Simulation summary

We ran hybrid DFT (HSE06) on RbPbBr3 (space group Cmcm) and found that its calculated E_g^dir is 3.65 eV. We ran DFT (PBEsol) on Hf2CN (space group R-3m) and found that its resistivity anisotropy ρ_max/ρ_min is 1.04, its phonon-limited electrical resistivity at room temperature in the lowest-resistivity direction is 10.00 μΩ cm, its resistivity of a square wire of width 8 nm at room temperature is 24.0 μΩ cm, its electron momentum relaxation time at room temperature (Drude model) is 10.2 fs, its Drude plasma frequency ω_p from PBEsol is 6.87 eV and its phonon-limited electrical resistivity at 77 K from the Ziman formula is 0.97 μΩ cm. When A15 Cr3Si is calculated with DFT (r2SCAN), the V/N is 11.5 A^3/atom. In the lab, Cr3Si (Pm-3n) shows a volume of 11.81 Å³/atom (diffraction). When alpha-CsPbBr3 is calculated with r2SCAN+rVV10, the highest hole effective mass in any crystal direction is 0.17 m0, the energy separation between the highest and second-highest valence bands at the VBM k-point is 1.83 eV, the smallest splitting between the lowest and next conduction bands near the conduction band minimum is 0.00 eV and the minimum splitting between the top two valence bands near the VBM is 1.73 eV. In experiments on CsPbBr3 (Pnma), the hole mass is 0.24 m_e (single crystal, angle-resolved photoelectron spectroscopy).